AgCo5Sn2 (Pm) by LDA -> D_calc 10.35 g/cc, mean NN distance 2.507 Å, a 4.587 Å, length of lattice vector b 4.220 Å, c lattice constant 5.303 Å, lattice parameter β (conventional cell) 90.89 deg
Sb4Si3O12 (I-43d) by MACE-MPA-0 (machine-learned potential) -> vL (polycrystal) 4.433 km/s, transverse sound velocity vt of the polycrystalline aggregate 2.995 km/s, Debye characteristic temperature from elastic data 391.4 K
ordered Ba0.5Sr0.5TiO3 (No. 123), -2.4% uniaxial strain along [110] by PBEsol -> a 3.901 Å, c lattice constant 7.920 Å, D_calc 5.745 g/cc, mean NN distance 2.107 Å, shortest O–X distance (X in the first shell) 1.939 Å, longest O–X distance (X = first-shell neighbor) 2.020 Å
ordered Cd0.5Zn0.5S (No. 115) by PBE -> volume 23.1 Å^3/atom
AlCaLiF6 (No. 163), +0.75% biaxial strain in the (0001) plane by GLLB-SC -> computed lowest direct band-gap energy E_dir 13.77 eV [experiment: unstrained AlCaLiF6 (P-31c): optical gap = 11.07 eV (VUV absorption edge at 112 nm)]
ZrSc2BaO6 (No. 155) by PBE -> a 5.733 Å, c lattice constant 14.29 Å, D_calc 5.077 g/cc, mean NN distance 2.071 Å
Cd3SeTe2 (Imm2) by LAK -> computed energy band gap 1.33 eV
WZ GaAs by GFN1-xTB (tight binding) -> Voigt–Reuss–Hill shear modulus 27.46 GPa, Young's modulus (Voigt–Reuss–Hill average) 70.26 GPa, stiffness matrix element C11 94.37 GPa, stiffness matrix element C12 35.76 GPa, stiffness matrix element C13 25.39 GPa, stiffness matrix element C33 116.3 GPa [experiment: GaAs (F-43m): Young's modulus = 119 GPa (single crystal); GaAs (zincblende, F-43m): shear modulus = 48.8 GPa (isotropic polycrystal average)]
ordered Zr1.5Ti0.5N (No. 6), -1.2% biaxial strain in the (010) plane by PBEsol -> volume 14.6 Å^3/atom
Sr2Ge2As3Cl3 (Cm) by HSE06 -> computed lowest direct band-gap energy E_dir 0.420 eV
Sn4In2CuAu (No. 164), -2.4% biaxial strain in the (10-10) plane, other dimensions held by r2SCAN -> electronic DOS in a window of about ±0.2 eV centered on the Fermi energy 0.338 states/eV per atom, total energy per atom referenced to zero strain 11.31 meV atom⁻¹, mean in-plane stress σ∥ (positive = tensile) -3.067 GPa
ordered Cd0.2Zn0.8S (No. 160) by SevenNet-l3i5+D3(BJ) (machine-learned potential) (remark: without LO-TO splitting) -> highest optical phonon frequency at Γ 338 1/cm